Simulation summary

| Formula | Space group | System | Theory | Remark | Result | observed |
|---|---|---|---|---|---|---|
| rhombohedral CaCrF$_6$ | R-3, No. 148 | - | HSE06 hybrid DFT | doubtful: it relaxed to a cell whose proportions differ from the given one's by over 8% | calculated band-gap energy 3.20 eV | - |
| rhombohedral Hf$_2$VCr$_2$N$_5$ | R3m, No. 160 | - | r2SCAN meta-GGA | doubtful: it includes the strain energy of another functional's geometry | enthalpy of formation -1.33 eV per atom | - |
| tetragonal Ta$_2$VO$_6$ | P4$_2$/mnm, No. 136 | (001)-plane biaxial strain: +3%, cell clamped out of plane | HSE06 hybrid DFT | not the ground state | E$_{onset}$ (α = 10 μm⁻¹) 1.877 eV; reflectance (589 nm) 22.74 %; n at 589 nm 2.633; extinction coefficient at 589 nm 0.658; n at 193 nm 2.312; extinction coefficient at 193 nm 1.232 | - |
| triclinic C$_3$H$_6$N$_8$ | P-1, No. 2 | - | r2SCAN+D3(BJ)-ATM | doubtful | CBM effective mass 4.20 m₀ | - |
| Pb2CoO2Cl2 | I4/mmm | - | rev-vdW-DF2 | - | net spin moment 0.33 Bohr magnetons per atom | - |
| orthorhombic Ga$_4$AlAsSb$_4$ | Imm2, No. 44 | - | HLE16 | doubtful: the gap is so narrow that the bands may be inverted | directional harmonic mean hole mass ⟨1/m$_h$*⟩⁻¹ 0.055 m₀ | - |
| tetragonal IrNi$_2$Sn | P4/mmm, No. 123 | - | HSE06 hybrid DFT | - | density of states N(E) averaged over approximately E$_F$ ± 0.2 eV 0.416 states/eV per atom; mean Fermi speed 5.214 10⁵ m/s | - |
| hexagonal TiPdGe | P-62m, No. 189 | +1.6% uniaxial strain parallel to [0001] | r2SCAN meta-GGA | - | mean atomic volume 15.6 Å³/atom | unstrained TiPdGe (P-62m): volume = 15.52 Å³/atom (293 K, diffraction) |
| monoclinic Sn$_4$PbMgSe$_6$ | C2/m, No. 12 | - | DFT-LDA | - | calculated minimum direct band gap 0.349 eV | - |
| cubic SiH$_4$ | I-43m, No. 217 | - | r2SCAN meta-GGA | - | calculated minimum direct band gap 7.547 eV | - |
| Sn3Si2GeN8 | Cm | at 2.5 GPa | MVS | - | directional harmonic mean hole mass ⟨1/m$_h$*⟩⁻¹ 0.718 m₀ | - |
| trigonal V$_2$WN$_3$ | P3, No. 143 | - | LAK | - | density of states N(E) averaged over approximately E$_F$ ± 0.4 eV 0.585 states/eV per atom | - |